First-principles data

ordered Hf0.5Zr0.5O2 (#166) was studied in PBEsol, where its ΔHf equals -3.57 eV atom⁻¹.

SnSi3O8 (P3) was studied in revPBE (remark: doubtful: it includes the strain energy of another functional's geometry), where its ΔHf equals -2.29 eV atom⁻¹.

Within PBE, Cd2HgS6Zn3 (#156) is found to have a ΔHf of -0.65 eV atom⁻¹.

MoNbS2Se2 (#187) was studied in PBE+D3(BJ), where its ΔHf equals -0.88 eV atom⁻¹.

In6MoO12 (#148) was studied in PBEsol, where its ΔHf equals -1.73 eV atom⁻¹.

Within PBE+D3(BJ), AlB3N4 (#187) is found to have a ΔHf of -0.60 eV atom⁻¹.

D023 hafnium trialuminide was studied in PBEsol (remark: doubtful: it includes the strain energy of another functional's geometry), where its ΔHf equals -0.41 eV atom⁻¹. In the lab, HfAl3 (I4/mmm) shows a formation enthalpy of -0.384 eV per atom (give or take 0.021, at 300 K, by direct drop calorimetry).

Within PBEsol, CsInI2 (P-3m1) is found to have a ΔHf of -1.13 eV atom⁻¹.

Within AM05, In5Sc3N8 (P-42m) (remark: doubtful: it includes the strain energy of another functional's geometry) is found to have a ΔHf of -0.56 eV atom⁻¹.

Within PET-OMAD-S (machine-learned potential), Cd5Se4Te (Imm2) is found to have a ΔHf of -0.52 eV atom⁻¹.

C8Si7Ta (#160) was studied in MACE-MPA-0 (machine-learned potential), where its ΔHf equals -0.19 eV atom⁻¹.

Be3Ga (#187) was studied in PBEsol, where its ΔHf equals 0.34 eV atom⁻¹.

Ga3In3O12W (#146) was studied in revTPSS, where its ΔHf equals -1.73 eV atom⁻¹.

ordered Ta1.5Nb1.5C2 (#156) was studied in rSCAN (remark: doubtful: it includes the strain energy of another functional's geometry), where its ΔHf equals -0.50 eV atom⁻¹.

Within PBEsol, ordered Mg0.25Hg0.75O (#156) is found to have a ΔHf of -0.79 eV atom⁻¹.

Within PBE, C2SiV (#186) is found to have a ΔHf of 0.08 eV atom⁻¹.